When triclinic Ba5Ca3Cd2 in P1 is calculated with GGA-PBEsol, the volume is 43 Å³ per atom.
We ran r²SCAN on rhombohedral TiInSeS in R3m and found that its volume is 22 Å³ per atom.
We ran GGA-PBEsol on triclinic tin dioxide (SnO2) in P1 and found that its volume is 27 Å³ per atom. Measurements on SnO2 (P42/mnm) find a volume of 11.92 Å³/atom (diffraction).
We ran r²SCAN on tetragonal ZrPt2Ni in P4/mmm and found that its volume is 15 Å³ per atom.